First-principles data

## La2FeAlO6 (P4/mmm, tetragonal)
PBEsol results
cell volume per atom: 10.8 Å³/atom

## Pt2CuAl6 (P-3m1, trigonal)
MACE-MPA-0 (machine-learned potential) results
cell volume per atom: 17.0 Å³/atom

## SnZn3O4 (C2/m, monoclinic)
LDA results
cell volume per atom: 11.4 Å³/atom

## Li2CaGeO4 (I-42m, tetragonal), (001) biaxial strain, ε = -1%
PW91 results
cell volume per atom: 11.2 Å³/atom
experiment: unstrained Li2CaGeO4 (I-42m): volume 10.89 Å³/atom (diffraction)

## SnPb3Se3Te (Pm, monoclinic)
LDA results
cell volume per atom: 28.2 Å³/atom

## MgZnP2C2 (Pmm2, orthorhombic)
PET-OMAD-S (machine-learned potential) results
cell volume per atom: 16.5 Å³/atom

## CdCo2SnO6 (R3, rhombohedral)
PBEsol results
cell volume per atom: 10.5 Å³/atom

## tsumoite (BiTe)
PET-OMAD-S+D3(BJ) (machine-learned potential) results
cell volume per atom: 31.6 Å³/atom
experiment: volume 33.89 Å³/atom (diffraction)

## PbPdCo2O4 (P2/m)
PET-MAD-S 1.6 (machine-learned potential) results
cell volume per atom: 11.4 Å³/atom

## hexagonal Laves phase ScFe2, (0001) biaxial strain, ε = -1%
PET-OMat-S (machine-learned potential) results
cell volume per atom: 13.8 Å³/atom
experiment: unstrained ScFe2 (Fd-3m): volume 14.53 Å³/atom (diffraction)

## SrSnS3 (R3m, rhombohedral), 3 GPa
PET-OMat-S (machine-learned potential) results
cell volume per atom: 23.2 Å³/atom

## Si9C (Imm2, orthorhombic)
GFN1-xTB (tight binding) results
cell volume per atom: 19.4 Å³/atom